Calculated properties

* trigonal HfTi2S2Se4 (P3m1, #156): rev-vdW-DF2 V/N 21.7 A^3/atom
* tetragonal Ti2Cr (I4/mmm, #139), +3% biaxial strain in the (001) plane: PBEsol V/N 15.0 A^3/atom
* tetragonal La3AuN3 (P4/mmm, #123): r2SCAN+SOC V/N 18.4 A^3/atom
* CaLaGeSn (Amm2): HSE06 V/N 28.6 A^3/atom
* Zr6Co4Si3Ge3 (Amm2): SevenNet-0 (machine-learned potential) V/N 16.2 A^3/atom
* trigonal PdRu6Sn4 (P3m1, #156): PBEsol V/N 16.5 A^3/atom
* RePd2Co (I4/mmm): LDA V/N 13.0 A^3/atom
* rhombohedral RuCo2Si4 (R-3m, #166): PBEsol V/N 13.0 A^3/atom
* L10 PtMn, +1.5% uniaxial strain along [100]: PBEsol V/N 14.0 A^3/atom [expt.: unstrained PtMn (P4/mmm): volume 13.79 Å³/atom (diffraction)]
* orthorhombic V11Mo (Immm, #71), -0.75% uniaxial strain along [010]: PBEsol V/N 13.1 A^3/atom
* PtPd2Al (Fmmm), +2% uniaxial strain along [100]: MACE-MPA-0 (machine-learned potential) V/N 15.2 A^3/atom
* monoclinic Ba3Sr3Pb2SiGe3 (C2, #5): GAM V/N 36.4 A^3/atom
* MgCdScN (R3m): GAM V/N 18.3 A^3/atom
* orthorhombic HfNi2Ru4Zn (Amm2, #38), -0.75% biaxial strain in the (001) plane: HSE06 V/N 13.5 A^3/atom
* rhombohedral Ge6SnSSe6 (R3m, #160): r2SCAN V/N 24.1 A^3/atom
* hexagonal LaF3 (P6_3/m, #176): r2SCAN V/N 16.5 A^3/atom [expt.: LaF3 (P-3c1): volume 13.69 Å³/atom (diffraction)]